DFT results

DFT-HSE06 predicts that trigonal SrScPt$_2$Ga$_2$ [P$\bar{3}$m1] (remark: doubtful: it includes the strain energy of another functional's geometry) has a formation energy of -1.07 eV per atom.
DFT-r2SCAN gives the (100) surface of Ag2HgGeTe4 [I-42m] (9.5 Å film) a mean distance to the closest neighbouring atom of 2.639 angstrom, an extent of the slab's atomic coordinates along the surface normal of 9.749 angstrom and a minimum interatomic distance of 2.544 angstrom.
DFT-r2SCAN gives the (100) surface of La2PtGa [P21/m] (11.4 Å film) a mean distance to the closest neighbouring atom of 2.918 angstrom, an extent of the slab's atomic coordinates along the surface normal of 9.477 angstrom and a minimum interatomic distance of 2.765 angstrom.
DFT-PBEsol gives the (100) surface of KAuO2 [Cmcm] (8.7 Å film) an IP of 3.75 eV.
DFT-PBEsol gives HfPt7 [I4/mmm] a density of electronic states g(E) within roughly 0.2 eV on either side of the Fermi level of 0.878 states/eV per atom, a Hill-averaged shear modulus G$_H$ of 88.10 GPa, an E$_{VRH}$ of 238.1 GPa, an elastic modulus C$_{11}$ of 341.0 GPa, an elastic modulus C$_{12}$ of 240.8 GPa and an elastic modulus C$_{13}$ of 221.2 GPa.
WC predicts that neutral interstitial Nb (Nb$_\text{i}$) in orthorhombic Ag$_3$NbSe$_2$Te$_2$ [Cmm2] (vs. pure elements, 32 atoms/cell) (remark: doubtful: it includes the strain energy of another functional's geometry) has a defect formation enthalpy ΔH$_f$ of 1.26 eV.
DFT (LDA) predicts that a (10$\bar{1}$0) slab of hexagonal ScAgGe [P$\bar{6}$2m] (film thickness 13.8 Å) has a density of electronic states g(E) within roughly 0.2 eV on either side of the Fermi level of 0.422 states/eV per atom.
BEEF-vdW gives a (100) slab of orthorhombic ordered Cd$_{0.5}$Hg$_{0.5}$S$_{0.5}$Se$_{0.5}$ [Pmn2$_1$] (film thickness 8.5 Å) (remark: doubtful: it includes the strain energy of another functional's geometry) a surface energy of 0.23 J m⁻².
DFT-r2SCAN gives Ca2Pt3Cu [R-3m] a lattice constant a of 5.476 angstrom and a unit-cell edge length c of 12.49 angstrom.
DFT-PBEsol gives orthorhombic BaMgSi [Pnma] a volume per atom of 26.9 Å³ per atom. Experiment gives BaMgSi (P4/nmm) a volume of 27.88 Å³/atom (diffraction).
DFT-r2SCAN gives a K dopant on a Ba site (K$_\text{Ba}$) (next to 2 Ag and 10 Ga) in orthorhombic Ba$_2$AgGa$_3$ [Fmmm] (1 out of 8) a density of electronic states g(E) within roughly 0.4 eV on either side of the Fermi level of 0.633 states/eV per atom.
DFT-PBEsol predicts that trigonal Al$_3$B$_3$As$_4$Sb$_2$ [P3m1] has a lattice constant a of 3.768 angstrom and a unit-cell edge length c of 19.25 angstrom.
r²SCAN+SOC predicts that a (110) slab of tetragonal Rh$_8$Cu [I4/mmm] (film thickness 11.3 Å) (remark: doubtful: it includes the strain energy of another functional's geometry) has a surface energy of 2.52 J m⁻².
r²SCAN+SOC gives a S dopant on a Sb site (S$_\text{Sb}$) in monoclinic ordered GaP$_{0.2}$As$_{0.6}$Sb$_{0.2}$ [Cm] (1 out of 5) (remark: doubtful: it includes the strain energy of another functional's geometry) an energy of substitution of -0.30 eV.
optB88-vdW gives a W dopant on a Nb site (W$_\text{Nb}$) in cubic TiNb$_2$Mo [Fm$\bar{3}$m] (1 out of 32) a density of electronic states g(E) within roughly 0.4 eV on either side of the Fermi level of 1.353 states/eV per atom.
DFT-r2SCAN gives tetragonal CoNi$_2$Cu$_2$Al$_5$ [P4mm] a density of electronic states g(E) within roughly 0.4 eV on either side of the Fermi level of 0.307 states/eV per atom, a spin polarisation near the Fermi level of 0.59 % and a largest single-site spin moment (m$_{max}$) of 0.808 Bohr magnetons.
rev-vdW-DF2 predicts that an Au dopant on a Cu site (Au$_\text{Cu}$) in cubic MgYCu$_4$ [F$\bar{4}$3m] (1 out of 16) has a density of electronic states g(E) within roughly 0.4 eV on either side of the Fermi level of 0.454 states/eV per atom.
DFT-HSE06 gives a Ta dopant on a Zr site (Ta$_\text{Zr}$) in orthorhombic ordered Hf$_{0.25}$Zr$_{0.5}$Ti$_{0.25}$Si$_2$ [Amm2] (Ta doping level: 25%) a density of electronic states g(E) within roughly 0.4 eV on either side of the Fermi level of 0.264 states/eV per atom.
DFT-PBEsol gives a neutral O vacancy (site 3 of 4) in Mg3Cd3Zn2O8 [C2/m] (32-atom cell, from the pure elements) a defect formation enthalpy ΔH$_f$ of 3.68 eV.
DFT-PBEsol gives a (001) slab of orthorhombic TaRh [Pmma] (film thickness 9.6 Å) a mean distance to the closest neighbouring atom of 2.684 angstrom, an extent of the slab's atomic coordinates along the surface normal of 8.437 angstrom and a minimum interatomic distance of 2.647 angstrom.
AK13 predicts that BaCa4Se5 [C2/m] has a computed VBM–CBM gap of 3.52 eV.
DFT-r2SCAN predicts that Sn substituting for Co (site 1 of 2) in Co2Si [Pnma] (1 in 16) has a density of electronic states g(E) within roughly 0.4 eV on either side of the Fermi level of 0.542 states/eV per atom, a spin polarisation near the Fermi level of -22.68 %, a net spin magnetisation per cell of 9.075 Bohr magnetons and a largest single-site spin moment (m$_{max}$) of 1.211 Bohr magnetons.
DFT-PBEsol predicts that a (0001) film of Mg4PdZn2 (about 7 Å thick (on the ordered crystal's own axes)) has a lattice constant a of 4.520 angstrom, a mean distance to the closest neighbouring atom of 2.719 angstrom and a vertical distance between the top and bottom atoms of 5.385 angstrom.
r²SCAN+rVV10 gives hexagonal Zr$_2$NiAsP [P6$_3$/mmc] a formation energy of -1.32 eV per atom.
SevenNet-l3i5 (machine-learned potential) gives rhombohedral Co$_4$Pd [R$\bar{3}$m] a volume per atom of 12.0 Å³ per atom.
DFT-HSE06 gives Cd3HgSe2S2 [Amm2] a harmonic average of the effective mass of holes over crystal directions of 0.260 m_e and a ΔH$_{mix}$ relative to Cd$_3$HgS$_4$ (Amm2) and Cd$_3$HgSe$_4$ (Amm2) of 5.790 meV per atom.
HSE12s gives a (10$\bar{1}$0)-cut slab of LaRhGa (around 12 Å in thickness, indices relative to the ordered structure's axes) a work function φ of 2.58 eV.
DFT-HSE06 predicts that an Ag dopant on a Pd site (Ag$_\text{Pd}$) (5-fold site) in orthorhombic LaPd$_2$SbP [Cmme] (1 out of 12) has a density of electronic states g(E) within roughly 0.4 eV on either side of the Fermi level of 0.293 states/eV per atom.
DFT-PBEsol predicts that a Cr dopant on a Ge site (Cr$_\text{Ge}$) in tetragonal WGe$_2$ [I4/mmm] (1 out of 18) has a density of electronic states g(E) within roughly 0.4 eV on either side of the Fermi level of 0.325 states/eV per atom, a spin polarisation near the Fermi level of 20.70 %, a net spin magnetisation per cell of 2.328 Bohr magnetons and a largest single-site spin moment (m$_{max}$) of 2.360 Bohr magnetons.
TASK gives an As dopant on a Se site (As$_\text{Se}$) in a sheet of BeSe (As doping level: 12.5%) (remark: doubtful) a work function φ of 5.75 eV.
rev-vdW-DF2 gives a Bi dopant on a Se site (Bi$_\text{Se}$) in cinnabar-type HgSe [P3$_2$21] (1 out of 12) (remark: doubtful) a net spin magnetisation per cell of 0.332 Bohr magnetons and a largest single-site spin moment (m$_{max}$) of 0.076 Bohr magnetons.
HSE12s predicts that a 2D sheet of monoclinic SnTeS$_4$ [P2/m] (4L) has an EA of 5.02 eV.